Calculated properties

Formula; Symmetry; System; measured; Functional; Volume [Å³ per atom]
Zr3TiO; Pm-3m; -; -; SCAN; 17.9
tetragonal PbB₂Se₄; #97; -; -; r²SCAN; 22.4
orthorhombic Mg₂AlSi₂; #71; uniaxially strained by +1.6% along [010]; -; GGA-PBEsol; 18.0
trigonal CaYAg₂Sn₂; #164; -; -; rev-vdW-DF2; 24.9
cubic Pt₇Cu; #225; -; volume 14.77 Å³/atom (diffraction); MEAM (force field); 14.7
rhombohedral GeTiSe₃; #148; at p = 3 GPa; -; rev-vdW-DF2; 21.2
Sc4WMn5; P4/mmm; spins ferromagnetic; -; GGA-PBEsol; 15.0
monoclinic AlBPSb; #6; -; -; SCAN; 19.2
NiSe2; C2/m; -; NiSe2 (Pa-3): volume 17.65 Å³/atom (diffraction); PET-OMat-S (machine-learned potential); 18.1
orthorhombic MoPt; #51; -; -; r²SCAN; 15.2
orthorhombic Cu₂CdSiTe₄; #40; -; -; SevenNet-l3i5 (machine-learned potential); 28.7
tetragonal Ag₂CuSn₂; #107; -; -; r²SCAN; 19.9
orthorhombic Rb₄ZrTiBi₄; #23; -; -; HSE; 44.5
trigonal Co₄In₃Sn₂Sb; #156; -; -; GGA-PBEsol; 18.1
monoclinic In₅HfN₆; #12; -; -; r²SCAN; 13.0
ScHfIrCo; F-43m; -2% biaxial strain in the (110) plane; -; MACE-MPA-0 (machine-learned potential); 16.1